NaAgI6 (P-1) was studied in HSE06, where its average volume per atom equals 46.6 Å^3/atom. ilmenite-type zinc tin trioxide (R-3) (-1% uniaxial strain along [0001]) was studied in HSE06, where its average volume per atom equals 11.4 Å^3/atom. Within revTPSS, IrO2 (Pa-3) is found to have an average volume per atom of 9.8 Å^3/atom. As measured, IrO2 (P42/mnm) has a volume of 10.68 Å³/atom (diffraction). tetragonal Ti2NbGe2 (P4/mbm) was studied in r²SCAN+SOC, where its average volume per atom equals 16.1 Å^3/atom.